Calculations on GaPt (P2_13) with LAK yield a volume of 15.4 Å³ per atom. With DFT-PBE, we obtain for NbTa2SbO10 (Pmm2) an electron effective mass of 0.59 electron masses. Calculations on NbCrN2 (P4/mmm) (+1.6% uniaxial strain along [001]) with MACE-MPA-0 (machine-learned potential) yield a volume of 10.1 Å³ per atom. With DFT-PBE, we obtain for W3GeSi5 (Cm) (+3% uniaxial strain along [010]) (remark: doubtful) a density of states within about 0.2 eV of the Fermi level of 0.102 states/eV per atom. Calculations on Hf3ZrO8 (Pmm2) (+2.4% biaxial strain in the (100) plane, other dimensions held) with DFT-PBE yield a mean distance to the nearest neighbour of 2.066 Å, a shortest distance from Zr to its first shell of neighbours of 2.067 Å and a longest distance from Zr to its first shell of neighbours of 2.094 Å. With DFT-PBEsol, we obtain for Ag2KPS4 (I-42m) (at 6 GPa) a hole mass (harmonic mean over directions) of 0.371 m_e. With DFT-PBEsol, we obtain for Ca6SiGeN2 (Fm-3m) a formation energy of -0.75 eV per atom. Calculations on SnNbS2Se2 (P-6m2) (at 1.5 GPa) with PBE+D3(BJ) yield a volume of 20.5 Å³ per atom. With DFT-PBE, we obtain for HfSi2O6 (C2) an electron effective mass of 0.55 electron masses. Calculations on PtTiSi (F-43m) (+1% uniaxial strain along [001], other dimensions held) with B3LYP yield a theoretical band gap of 2.05 eV. Calculations on ordered Sc0.75Al0.25N (Pmmm) (+1.5% biaxial strain in the (100) plane, other dimensions held) with HSE03 yield a theoretical band gap of 1.20 eV. Calculations on PdPt3Ge2Si2 (Pm) with DFT-PBE (remark: doubtful: it includes the strain energy of another functional's geometry) yield a formation energy of -0.55 eV per atom. As measured, unstrained Ru3LuB2 (P6/mmm) has a volume of 12.88 Å³/atom (diffraction). With PET-OMat-S (machine-learned potential), we obtain for Ru3LuB2 (P6/mmm) (+1.5% biaxial strain in the (0001) plane) a volume of 13.3 Å³ per atom. Calculations on AlInCdO4 (R3m) (at 3 GPa) with DFT-PBE yield a change in volume of -1.957 %. With PET-OMat-S (machine-learned potential), we obtain for Sn2CuAgNi4 (R-3m) (+1.6% biaxial strain in the (0001) plane) a volume of 14.3 Å³ per atom. With DFT-PBE, we obtain for W2Mo (P-3m1) (+3% biaxial strain in the (0001) plane, other dimensions held) a density of states within about 0.2 eV of the Fermi level of 0.511 states/eV per atom, a mean Fermi velocity of 7.273 10⁵ m/s, an energy relative to the unstrained cell of 56.19 meV/atom and a mean in-plane stress, positive in tension of 17.54 GPa. With DFT-r2SCAN, we obtain for Ti2NbN3 (Immm) a density of states within about 0.4 eV of the Fermi level of 0.416 states/eV per atom and an energy relative to the Pmmm order of -9.524 meV/atom. With DFT-r2SCAN, we obtain for PtAgMo6 (Pm-3) (remark: doubtful: it includes the strain energy of another functional's geometry) a formation energy of 0.15 eV per atom. Calculations on V2PbBaO6 (P-6m2) with DFT-PBE yield a density of 6.628 g/cm³, a mean distance to the nearest neighbour of 2.130 Å, a lattice constant a of 5.782 Å, a lattice constant c of 4.694 Å and a mean distance from the Pb site to its 12 nearest neighbours of 2.918 Å. With DFT-r2SCAN, we obtain for Al3Y2BN6 (Cm) (at 1.5 GPa) (remark: doubtful) a hole mass (harmonic mean over directions) of 3.372 m_e. Calculations on Co3Cr (R-3m) with MEAM (force field) yield a bulk modulus of 205 GPa. Calculations on Sb4S3Te3 (C2/m) with optB86b-vdW yield a formation energy of -0.20 eV per atom. With DFT-PBE, we obtain for GeSc2S2Te2 (Imm2) a density of 4.536 g/cm³, a mean distance to the nearest neighbour of 2.593 Å, a lattice constant a of 5.502 Å, a lattice constant b of 5.754 Å, a lattice constant c of 11.14 Å and a mean distance from the Sc site to its 6 nearest neighbours of 2.787 Å. Calculations on Pt3Pd3CoMn (Pmm2) with DFT-r2SCAN yield a magnetic moment of 1.03 μB per atom.